Computed values

We ran MACE-MPA-0 (machine-learned potential) on GaB3SbAs3 (R3m) (Cm order with 50% unlike pairs) and found that its relative energy vs. R3m ordering is 0.000 meV per atom.

We ran PBEsol on ordered Ge0.4Si0.6 (C2/m) (+2.4% biaxial strain in (001), no Poisson relaxation) and found that its mean distance to the closest neighbouring atom is 2.412 angstrom, its shortest Si–neighbor distance in the first coordination shell is 2.382 angstrom and its longest Si bond length in the first coordination shell is 2.450 angstrom.

When ZrCuSiAs (P4/nmm) (-1% biaxial strain in the (001) plane) is calculated with PET-OMAD-S (machine-learned potential), the strain energy per atom is 2.257 meV per atom and the direction-averaged in-plane stress σ_ip (positive for tension) is -2.344 GPa.

When AgScNb2O7 (I-4m2) (under an applied pressure of 2.5 GPa) is calculated with PBEsol, the computed minimum direct band gap is 0.407 eV.

We ran SevenNet-l3i5 (machine-learned potential) on ZrTaCSi (R3m) and found that its average volume per atom is 15.1 Å^3/atom.

We ran PBE on YScInN3 (Pmmm) and found that its formation enthalpy is -1.06 eV/atom.

We ran r2SCAN on demicheleite-(Cl) (BiSCl) (-1% equibiaxial strain in (001)) and found that its computed band-gap energy is 2.20 eV. Experiment gives unstrained BiSCl (Pnma) a band gap of 1.89 eV (experimental value quoted from Springer Materials).

When Ga2InB3P6 (P3m1) is calculated with r²SCAN+rVV10, the electronic density of states near the Fermi level (within about 0.4 eV) is 0.253 states/eV per atom.

We ran rigid-ion Morse (force field) on Sr2TiSnO6 (Fm-3m) (-2% equibiaxial strain in (001)) and found that its average volume per atom is 12.4 Å^3/atom.

When AlB5N6 (Cm) (under an applied pressure of 4 GPa) is calculated with PW91, the computed band-gap energy is 4.67 eV.

When AlBN2 (Pmc21) (under uniaxial strain of +2% in the [100] direction) is calculated with r2SCAN (remark: doubtful), the reciprocal of the direction-averaged inverse hole effective mass is 0.969 m_e.

When BaSrRu2O6 (Imm2) (under an applied pressure of 5 GPa) is calculated with PBEsol, the longest O bond length in the first coordination shell is 1.977 angstrom and the volumetric change is -2.524 %.

We ran LDA on Ge3P4 (P31c) (remark: doubtful: the gap is so narrow that the bands may be crossed or inverted) and found that its computed band-gap energy is 0.14 eV.

When Hf4Pt3NiGe4 (R3m) (at the lattice parameters of Ti4Pt3NiGe4) is calculated with LDA, the m_e* is 1.14 m_e.

When BaSrZr2O6 (P4/mmm) is calculated with rSCAN (remark: doubtful), the reciprocal of the direction-averaged inverse hole effective mass is 1.270 m_e.

We ran PBE on Ti2V2Si3Pd (Pm) (-1% uniaxial strain along [001]) and found that its electronic density of states near the Fermi level (within about 0.2 eV) is 0.771 states/eV per atom, its strain energy per atom is 0.599 meV per atom and its uniaxial stress (tension positive) is -1.239 GPa.